* AgCa3CuMg (space group I4/mmm): AM05 computed band gap 0.0 eV
* scheelite-type lutetium orthovanadate (space group I4_1/a), (110) plane strained biaxially by -1.2%: r2SCAN-L energy relative to the unstrained cell 2.672 meV/atom, mean in-plane stress, positive in tension -2.716 GPa
* In2Nb2NiPdZn2 (space group P-4m2): vdW-DF-cx volume 16 Å³ per atom
* Ag2Br3Cl2Cs3 (space group I4/mmm), +2% [110] uniaxial strain, lateral dimensions fixed: r²SCAN mean distance to the nearest neighbour 3.064 Å, shortest distance from Br to its first shell of neighbours 2.655 Å, longest distance from Br to its first shell of neighbours 3.994 Å
* AgNiSc2 (space group P4/mmm): PET-OMat-S (machine-learned potential) shear modulus (Hill average) 35.05 GPa, Young's modulus (Hill average) 92.86 GPa, elastic constant C11 133.1 GPa, elastic constant C12 67.39 GPa, elastic constant C13 69.77 GPa, elastic constant C33 115.5 GPa
* Mo6NbTa (space group P4/mmm), (100) plane strained biaxially by +1%: GGA-PBEsol lowest optical phonon at the zone centre (negative if imaginary) 128.2 cm⁻¹
* NaS2Sc (space group R-3m): MS-PBEl computed band gap 2.2 eV
* Ta2O5 (space group Pmmn), on the lattice of V2O5: DD-RSH-CAM computed smallest direct gap 5.559 eV [observed: unstrained Ta2O5 (Amm2): band gap 4.0 eV (powder, diffuse reflectance)]
* Cs2La2SSe3 (space group P3m1): G0W0+BSE (remark: doubtful) binding energy of the lowest direct exciton 0.447 eV, refractive index at 589 nm with excitons 2.372
* Hg3STe2 (space group Imm2): HSE computed band gap 0.0 eV
* Co2GeIn2 (space group P-3m1): SevenNet-0 (machine-learned potential) lowest optical phonon at the zone centre (negative if imaginary) 97.24 cm⁻¹
* solid hydrogen peroxide (HO), external pressure of 8 GPa: HSE06+D3 lowest optical phonon at the zone centre (negative if imaginary) 127.9 cm⁻¹